Task: estimate the r2SCAN meta-GGA result for tetragonal LaScSi in #139.
Answer: V/N 25.7 Å3/atom

Task: estimate the PBE result for the cation-first Ga2In2As3Sb/SiGe3 interface with SiGe3 under −1.2% strain (remark: positive if it keeps its carrier in the second material).
Answer: valence-band offset ΔEv -0.0114 eV and conduction band edge offset -0.807 eV

Task: estimate the r2SCAN meta-GGA result for perovskite lanthanum scandate.
Answer: self-trapped hole (STH) binding energy 0.36 eV and hole polaron level above the VBM 1.21 eV

Q: What does HSE06 hybrid DFT give for trigonal Li2MgS2 in #164?
A: The calculated energy gap is 4.63 eV.

Q: What does HSE06 hybrid DFT give for monoclinic TlBiCl6 in #5?
A: The calculated energy gap is 2.86 eV.

Task: estimate the r2SCAN meta-GGA result for tetragonal RbPmF4 in #123.
Answer: V/N 17.2 Å3/atom

Q: What does r2SCAN, with faces that a learned potential relaxed and DFT didn't give for BaLa2PdO5 in P4/mbm?
A: The E_form of a 5 nm particle from MLFF-relaxed slabs not re-relaxed in DFT is -2.714 eV/atom.

Q: What does r2SCAN+rVV10 give for tetragonal Ag2WTe4 in #121?
A: The V/N is 31.2 Å3/atom.

Q: What does r2SCAN meta-GGA give for monoclinic Ca3(CN2)S2 in #12?
A: The formation enthalpy is -1.71 eV/atom.

Q: What does r2SCAN meta-GGA give for monoclinic Rh2Ga9 in #7?
A: The net spin moment is 0.00 Bohr magnetons per atom.

Task: estimate the DD-r2SCANH with spin-orbit coupling result for monoclinic InTiSBr5 in #10.
Answer: excess of the smallest direct bandgap over the fundamental bandgap at the DD-r2SCANH level 0.00 eV

Task: estimate the PBE (five facets) result for the TaC (B1) structure at a richness in carbon of 0.8.
Answer: average surface energy 1.59 J/m², A_{100}/A_total 100 %, spread in work function 0 meV and mean surface stress 4.43 N/m

Q: What does r2SCAN+rVV10 give for PbZrSi2O8 in C2/m?
A: The formation enthalpy is -2.71 eV/atom.

Q: What does DD-RSH-CAM with spin-orbit coupling give for trigonal ZnSe (zinc selenide) in #164?
A: The calculated energy gap is 3.15 eV.
Experimentally, ZnSe (phase not stated) has a band gap of 2.8 eV (77 K).

Q: What does r2SCAN-D4 give for TON-type SiGeO4 with 0 CH2 bridges?
A: The D_calc is 2.66 g/cc.

Task: estimate the r2SCAN meta-GGA result for the (10-11) hexagonal LaThN2 surface in #194.
Answer: surface formation energy 1.22 J/m²

Q: What does RPBE give for the (0001) trigonal Rh2In2Sn surface in #164 (remark: on (0001), nearest to Rh)?
A: The RPBE dissociative adsorption energy of CH4 (adjacent fragments) is 1.63 eV.

Task: estimate the r2SCAN meta-GGA result for hexagonal DyNiAl in #189.
Answer: D_calc 7.71 g/cc, energy relative to competing phases 7 meV/atom and N(EF) 0.77 per eV per atom

Task: estimate the r2SCAN meta-GGA result for ZrCoSn in P-62m.
Answer: V/N 17.6 Å3/atom
Experiment gives it a volume of 17.48 Å³/atom (diffraction).

Task: estimate the HSE06 hybrid DFT result for hexagonal CsAs4O6I in #191.
Answer: calculated energy gap 3.53 eV

Task: estimate the r2SCAN meta-GGA result for monoclinic PdPtCu in #12.
Answer: D_calc 14.39 g/cc, energy relative to competing phases 9 meV/atom, E_coh per atom 4.68 eV/atom and N(EF) 0.88 per eV per atom

Q: What does r2SCAN+rVV10 give for Na5AuO2Se in P4/mmm?
A: The V/N is 19.6 Å3/atom.

Q: What does HSE06 hybrid DFT give for orthorhombic YCuS2 in #62?
A: The calculated Eg (direct) is 2.74 eV.

Q: What does r2SCAN+rVV10 give for Y2CuP2I in R3m?
A: The net spin moment is 0.00 Bohr magnetons per atom.